Simulation summary

| Crystal | Symmetry | Case | Theory | Remark | Result | expt. |
|---|---|---|---|---|---|---|
| GeSe$_2$ | I-42d, #122 | same cell size and shape as GeS$_2$ | PET-MAD-S 1.6 (machine-learned potential) | - | G$_H$ 16.77 GPa; VRH Young's modulus 43.93 GPa; single-crystal elastic constant C11 64.44 GPa; single-crystal elastic constant C12 10.73 GPa; single-crystal elastic constant C13 42.84 GPa; single-crystal elastic constant C33 58.27 GPa | unstrained GeSe2 (amorphous): shear modulus 10 GPa, Young's modulus 27.5 GPa |
| AgBC$_4$N$_4$ | P-43m, #215 | - | DFT-LDA | - | mean atomic volume 17.9 A^3/atom | - |
| Ag$_2$MgGeS$_4$ | I-42m, #121 | - | B1WC | - | calculated energy gap 1.88 eV | - |
| Mn$_3$Ga | Pmm2, #25 | - | hybrid DFT (HSE06) | - | calculated energy gap 0.00 eV | Mn3Ga (tetragonal DO22, I4/mmm): band gap 0 eV (a metal, no gap) |
| CdO | Fm-3m, #225 | (001) in-plane biaxial strain of +2% | PET-MAD-S 1.6 (machine-learned potential) | - | mean atomic volume 13.3 A^3/atom | unstrained CdO (Fm-3m): volume 12.94 Å³/atom (diffraction) |
| MgGa2SSe3 | P1 | - | hybrid DFT (HSE06) | - | calculated energy gap 3.09 eV | - |
| K$_4$Cd$_4$As$_2$BiSb | I4mm, #107 | (110) in-plane biaxial strain of -2.4% | DFT (r2SCAN) | - | mean atomic volume 29.2 A^3/atom | - |
| BaBi$_2$Al$_2$O$_7$ | R32, #155 | uniaxially strained by -3% along [0001] | hybrid DFT (HSE06) | - | calculated energy gap 4.56 eV | - |
| AuAgBr$_5$ | C2/m, #12 | - | SG4 | doubtful: the cells may differ in a second way, such as a distortion that only some of them made, so their differences needn't come from the stated change | electronic density of states near the Fermi level (within about 0.2 eV) 0.381 states/eV per atom | - |
| Bi$_2$WO$_6$ | Aea2, #41 | (001) in-plane biaxial strain of -1.5% | hybrid DFT (HSE06) | doubtful | directionally averaged hole effective mass (harmonic mean) 4.548 m0 | - |
| ordered CsEuP$_{0.5}$As$_{0.5}$ | P4mm, #99 | - | DFT (r2SCAN) | - | E$_{form}$ -0.98 eV per atom | - |
| Pb$_2$Mo$_2$NO$_5$ | P4/mmm, #123 | - | hybrid DFT (HSE06) | - | calculated energy gap 0.00 eV | - |
| C$_{10}$H$_5$ClSe$_3$ | P-1, #2 | - | r2SCAN+D3(BJ) | - | calculated density 2.479 g cm⁻³; avg. NN distance r$_{NN}$ 1.315 Å; a-axis lattice constant 3.961 Å; unit cell dimension b 7.492 Å; lattice parameter c 18.05 Å; average Se-site bond length (first coordination sphere) 1.826 Å | - |
| Li$_3$BiS$_4$ | I4/mmm, #139 | - | MS2 | doubtful: it includes the strain energy of another functional's geometry | E$_{form}$ -0.71 eV per atom | - |
| Cd$_2$Zn$_5$Te$_7$ | R3m, #160 | (0001) in-plane biaxial strain of +1% | DFT (r2SCAN) | - | E$_{strained}$ − E$_{unstrained}$ 1.538 meV atom⁻¹; avg. in-plane stress (+ = tension) 0.875 GPa | - |
| VSb$_3$S$_8$ | R-3m, #166 | same cell size and shape as VSb$_3$Se$_8$ | r2SCAN+D3(BJ) | - | avg. NN distance r$_{NN}$ 2.538 Å; mean S-site bond distance (CN = 3) 2.593 Å | - |